Calculated properties

Crystal	Symmetry	System	Theory	Remark	Result	experimental value
barium metavanadate	C2/m, no. 12	neutral vacancy on the oxygen sublattice (v_O) (site 2 of 3), 27-atom cell	HSE06 hybrid DFT	-	theoretical max. energy gap near E_F 1.886 eV; theoretical HOMO-LUMO gap 1.277 eV; total magnetic moment per cell 2 μB; max. atomic spin moment m_s 0.650 μB	-
zinc metagermanate ilmenite	-	-	evGW@r²SCAN	-	theoretical max. energy gap near E_F 5.317 eV; theoretical HOMO-LUMO gap 5.317 eV	-
Y₂C₃N₆	C2/m, no. 12	-	PBE0	-	theoretical max. energy gap near E_F 4.340 eV; theoretical HOMO-LUMO gap 4.340 eV	-
indium niobate	C2/m, no. 12	-	HSE06 hybrid DFT	-	theoretical max. energy gap near E_F 5.056 eV; theoretical HOMO-LUMO gap 5.056 eV	-
barium bismuth oxyborate	P1̄, no. 2	neutral vacancy on the oxygen sublattice (V_O) (site 1 of 3), 28-atom cell	RS-DDH	-	theoretical max. energy gap near E_F 3.157 eV; theoretical HOMO-LUMO gap 3.157 eV	-
Al₂S₂ClBr	Cm, no. 8	selenium-on-sulfur substitution (Se_S) (site 2 of 2), 1 in 12	rVV10	-	theoretical max. energy gap near E_F 3.149 eV; theoretical HOMO-LUMO gap 3.149 eV	-
LT-TiPtGe	-	chromium-on-titanium substitution (Cr_Ti), 12.5% Cr	r2SCAN meta-GGA	-	theoretical max. energy gap near E_F 0.382 eV; theoretical HOMO-LUMO gap 0.382 eV	-
GaSH	P1	As substituting for S (site 1 of 2), 1 in 8	rVV10	doubtful: the moment doesn't fit the electron count, so bands are partly filled on this k-mesh	theoretical max. energy gap near E_F 1.322 eV; theoretical HOMO-LUMO gap 0.000 eV	-
SrCl4	P-1	I substituting for Cl (site 3 of 4), 1 in 24	MS2	-	theoretical max. energy gap near E_F 2.820 eV; theoretical HOMO-LUMO gap 2.820 eV	-
VMoNbS₆	-	neutral vacancy on the sulfur sublattice (v_S) (next to 1 Mo and 2 Nb) in a sheet, 27-atom cell	HSE06 hybrid DFT	-	theoretical max. energy gap near E_F 0.686 eV; theoretical HOMO-LUMO gap 0.292 eV	-
Y₃CuSnSeS₆	P1, no. 1	middle pair	HSE06 hybrid DFT	-	theoretical max. energy gap near E_F 2.552 eV; theoretical HOMO-LUMO gap 2.552 eV; pair association energy (negative favors association) -0.034 eV	-
delafossite copper aluminum oxide	R3̄m, no. 166	chromium-on-aluminum substitution (Cr_Al), 1 in 16	GGA-PBEsol	-	theoretical max. energy gap near E_F 1.745 eV; theoretical HOMO-LUMO gap 1.745 eV	-
Ag₂CdSiSe₄	I4̄2m, no. 121	magnesium-on-silver substitution (Mg_Ag), 1 in 8	MGGAC	-	theoretical max. energy gap near E_F 1.304 eV; theoretical HOMO-LUMO gap 0.000 eV	-
Eu₂H₃Br	P3̄m1, no. 164	-	HSE06 hybrid DFT	-	theoretical max. energy gap near E_F 1.016 eV; theoretical HOMO-LUMO gap 1.016 eV; max. atomic spin moment m_s 6.706 μB	-
Ga₃Al₄P₆As	R3m, no. 160	neutral gallium-on-aluminum antisite (Ga_Al) (site 3 of 4), 56-atom cell	HSEsol	-	theoretical max. energy gap near E_F 1.729 eV; theoretical HOMO-LUMO gap 1.729 eV	-
Al5P3As2	C2	neutral P vacancy (site 2 of 2), 30-atom cell	HSE06 hybrid DFT	-	theoretical max. energy gap near E_F 0.932 eV; theoretical HOMO-LUMO gap 0.632 eV; total magnetic moment per cell 1 μB; max. atomic spin moment m_s 0.066 μB	-
Mg₆NiO₈	Fm3̄m, no. 225	-	r²SCAN+rVV10	-	theoretical max. energy gap near E_F 2.045 eV; theoretical HOMO-LUMO gap 2.045 eV	-
SnB₂TiO₆	R3̄, no. 148	-	r²SCAN+rVV10	-	theoretical max. energy gap near E_F 2.095 eV; theoretical HOMO-LUMO gap 2.095 eV	-
chalcopyrite zinc silicon phosphide	-	chlorine-on-phosphorus substitution (Cl_P), 1 in 16	DD-r²SCANH	doubtful	theoretical max. energy gap near E_F 0.968 eV	undoped ZnSiP2 (chalcopyrite, I-42d): band gap = 2.07 eV
CsRb4I5	R-3m	-	vdW-DF3-opt2	-	theoretical max. energy gap near E_F 3.700 eV; theoretical HOMO-LUMO gap 3.700 eV	-
GeSi7	P2/c	-	CAM-B3LYP	-	theoretical max. energy gap near E_F 3.715 eV; theoretical HOMO-LUMO gap 3.715 eV	-
GdBiO3	Cm	-	r2SCAN meta-GGA	-	theoretical max. energy gap near E_F 3.264 eV; theoretical HOMO-LUMO gap 3.264 eV	GdBiO3 (fluorite-type cubic, Fm-3m): band gap = 2.25 eV (powder, UV-Vis diffuse reflectance)
Sn2S3Se	P3m1	Al substituting for Sn (next to 6 S), 1 in 8	HSE06 hybrid DFT	-	theoretical max. energy gap near E_F 1.043 eV; theoretical HOMO-LUMO gap 0.000 eV; total magnetic moment per cell 0.973 μB; max. atomic spin moment m_s 0.076 μB	-
lanthanum oxyorthosilicate	P2₁/c, no. 14	-	r²SCAN+D4	-	theoretical max. energy gap near E_F 5.117 eV; theoretical HOMO-LUMO gap 5.117 eV	optical gap = 4.94 eV (undoped, indirect Tauc plot, diffuse reflectance)
silver aluminum sulfide	P3m1, no. 156	-	DFT-LDA	-	theoretical max. energy gap near E_F 1.667 eV; theoretical HOMO-LUMO gap 1.667 eV	AgAlS2 (I-42d): band gap = 3.19 eV (the energy of the direct band-edge exciton, at 300 K, by thermoreflectance spectroscopy, on a single crystal)
KAgRuCl6	P312	Se substituting for Cl, 5.56% Se	GW (G₀W₀@r²SCAN)	-	theoretical max. energy gap near E_F 1.133 eV; theoretical HOMO-LUMO gap 1.099 eV	-
thoreaulite (Ta₂SnO₆)	-	scandium-on-tantalum substitution (Sc_Ta), 1 in 8	HSE06 hybrid DFT	-	theoretical max. energy gap near E_F 1.856 eV; theoretical HOMO-LUMO gap 1.856 eV	-
cubic K3Bi	Fm-3m	neutral Bi vacancy, 32-atom cell	r2SCAN meta-GGA	-	theoretical max. energy gap near E_F 0.246 eV; theoretical HOMO-LUMO gap 0.000 eV	-
ordered Sc₀.₄In₀.₆N	R3m, no. 160	neutral vacancy on the indium sublattice (V_In) (site 1 of 3), 30-atom cell	DFT-LDA	doubtful	theoretical max. energy gap near E_F 0.365 eV	-
ordered Cd₀.₆₂₅Zn₀.₃₇₅Se	Cm, no. 8	-	HISS	-	theoretical max. energy gap near E_F 2.078 eV; theoretical HOMO-LUMO gap 2.078 eV	-
stannite Cu₂ZnSiTe₄	-	-	sX-LDA	-	theoretical max. energy gap near E_F 0.898 eV; theoretical HOMO-LUMO gap 0.898 eV	band gap = 1.47 eV (stannite, 300 K, direct)
Na2AgTlF6	R3	-	GGA-PBEsol	doubtful	theoretical max. energy gap near E_F 1.767 eV	-